DFT results

In the lab, unstrained CdF2 (Fm-3m) shows a thermal conductivity of 4.4 W/(m K) (300 K, steady-state longitudinal heat flow) and a thermal conductivity of 4.3 W/(m K) (300 K). fluorite cadmium(II) fluoride (space group Fm-3m, no. 225) ((001) biaxial strain, ε = +0.75%) was studied in PBEsol, where its lowest Γ-point phonon frequency excluding acoustic modes (imaginary reported as negative) equals 210.3 cm^-1, its direction-averaged lattice contribution to the thermal conductivity at room temperature equals 3.347 W/(m·K), its phonon thermal conductivity κ_ph in the plane normal to c at room temperature equals 3.320 W/(m·K), its c-axis phonon thermal conductivity κ_ph at room temperature equals 3.401 W/(m·K) and its orientation-averaged phonon thermal conductivity at room temperature for isotopically pure material equals 3.353 W/(m·K).